Computed values

Zn3VO5 in P21 by r²SCAN+U → calculated minimum direct band gap 0.74 eV
WOI2 in C2/m by r²SCAN+rVV10 → calculated minimum direct band gap 0.33 eV
tellurium dioxide (TeO$_2$) in No. 14 by HSE06 → calculated minimum direct band gap 4.37 eV; vs observed: TeO2 (alpha-TeO2 (paratellurite), P41212): smallest direct gap = 3.79 eV (powder, diffuse reflectance spectroscopy)
Mn$_3$MoO$_6$ in No. 146 by HSE06 → calculated minimum direct band gap 2.34 eV, density ρ 5.19 g/cm³, E$_{compound}$ − E$_{competing}$ phases 49 meV per atom
LaHfO2(AsO4) in P-1 by r²SCAN+rVV10 → calculated minimum direct band gap 4.51 eV
Bi$_2$PdHfO$_6$ in No. 14 by r²SCAN+rVV10 → calculated minimum direct band gap 1.25 eV
orthorhombic NaZnSiO3(OH) in P2_12_12_1 by HSE06 → calculated minimum direct band gap 5.38 eV
HgAs2S4 in P21/c by HSE06 → calculated minimum direct band gap 2.94 eV, bandgap calculated with spin–orbit coupling (SOC) 2.84 eV